DFT results

With optB86b-vdW, we obtain for Sn2TaS3Te3 in P3m1 a V/N of 25.4 A^3/atom.

Calculations on AlCuNi in Cmcm, #63 (under biaxial strain of -1.2% in the (010) plane) with PET-OMat-S (machine-learned potential) yield a V/N of 11.8 A^3/atom.

With DFT (LDA), we obtain for TaLi₇O₆ in R3, #146 (under biaxial strain of +2.4% in the (0001) plane) a V/N of 9.2 A^3/atom.

Calculations on Ga₃Ru₂La in P6/mmm, #191 with OFR2 yield a V/N of 17.5 A^3/atom.

Calculations on Cs2K2ZnBiP in R3m with SevenNet-0 (machine-learned potential) yield a V/N of 46.8 A^3/atom.

With DFT-PBEsol, we obtain for Ga3Al2Sb5 in I-4m2 a V/N of 28.9 A^3/atom.

Calculations on In₅P₄As in R3m, #160 with GFN1-xTB (tight binding) yield a V/N of 26.9 A^3/atom.

With DFT-PBEsol, we obtain for BiAg₅Ba₂S₆ in C2/m, #12 a V/N of 22.5 A^3/atom.

With AM05, we obtain for SnSi₃ in Cmcm, #63 (under biaxial strain of -0.75% in the (100) plane) a V/N of 23.0 A^3/atom.

Calculations on Be4SO3 in Amm2 (+1% biaxial strain in the (001) plane) with SevenNet-0 (machine-learned potential) yield a V/N of 9.0 A^3/atom.

With SG4, we obtain for Sn₃Pb₃S₂Se₄ in P3̄m1, #164 (ε_[11̄00] = +2.25%, uniaxial) a V/N of 26.3 A^3/atom.

Calculations on TaSe2H in Cm with rVV10 yield a V/N of 17.5 A^3/atom.

With DFT (LDA), we obtain for Mo₄V₃Ta in Pmmm, #47 a V/N of 14.4 A^3/atom.

With rMS-RPBEl, we obtain for RhIrLa₂ in Fm3̄m, #225 a V/N of 22.7 A^3/atom.

As measured, unstrained SiC (P63mc) has a volume of 10.34 Å³/atom (diffraction). With PET-MAD-S 1.6 (machine-learned potential), we obtain for 2H-SiC in P63mc (+2.4% biaxial strain in the (11-20) plane) a V/N of 10.8 A^3/atom.

Calculations on SrRhNiGa2 in I-4m2 with DFT-r2SCAN yield a V/N of 18.6 A^3/atom.

Calculations on Zn₂Cd₃Te₅ in I4̄m2, #119 with DFT-PBEsol yield a V/N of 31.6 A^3/atom.

With PET-OMAD-S (machine-learned potential), we obtain for MgScAlS4 in Imma a V/N of 19.7 A^3/atom.

With DFT-PBEsol, we obtain for InAuMg₂ in Cmmm, #65 a V/N of 19.5 A^3/atom.

With DFT-r2SCAN, we obtain for AgAl4 in R-3m (+2% uniaxial strain along [11-20]) a V/N of 16.4 A^3/atom.

Experiment gives TiS3 (P21/m) a volume of 18.12 Å³/atom (293 K, diffraction). With rVV10, we obtain for TiS₃ (titanium trisulphide) in Cmcm, #63 a V/N of 19.3 A^3/atom.

Calculations on PtNb₂Ti in Ama2, #40 with optB88-vdW yield a V/N of 16.9 A^3/atom.

With PET-OMat-S (machine-learned potential), we obtain for zinc blende gallium(III) antimonide (under biaxial strain of +2% in the (001) plane) a V/N of 30.7 A^3/atom.

With DFT-r2SCAN, we obtain for Au₃Pt₂ in R3̄m, #166 (under biaxial strain of -1% in the (0001) plane) a V/N of 16.4 A^3/atom.

Calculations on Ga₃In₂As₄P in Cm, #8 with DFT-PBEsol yield a V/N of 24.2 A^3/atom.

Experiment gives PdTiGe (P-62m) a volume of 15.52 Å³/atom (293 K, diffraction). With DFT-r2SCAN, we obtain for half-Heusler PdTiGe a V/N of 17.3 A^3/atom.

In experiments on MgCaAsO4F (C2/c) at ambient pressure, the volume is 12.11 Å³/atom (diffraction). Calculations on MgCaAsO₄F in C2/c, #15 (4 GPa) with rMS-RPBEl yield a V/N of 12.3 A^3/atom.

Experimentally, AgY (Pm-3m) has a volume of 23.70 Å³/atom (diffraction). With BEEF-vdW, we obtain for AgY in Cmcm, #63 a V/N of 25.2 A^3/atom.

With PBEsol+D3(BJ), we obtain for Rb2SeCl4IBr in I4mm (+1.2% biaxial strain in the (110) plane) a V/N of 28.6 A^3/atom.

With DFT-PBEsol, we obtain for Bi₃AgS₆ in P1̄, #2 (ε_[010] = +1.6%, uniaxial) a V/N of 23.9 A^3/atom.

With DFT-PBEsol, we obtain for PbSiO4 in P2/c a V/N of 10.5 A^3/atom.

In experiments on unstrained Si (Fd-3m), the volume is 20.02 Å³/atom (300 K, diffraction). Calculations on Si (elemental silicon) in C2/m, #12 (ε_[100] = +1%, uniaxial) with DFT-PBEsol yield a V/N of 20.9 A^3/atom.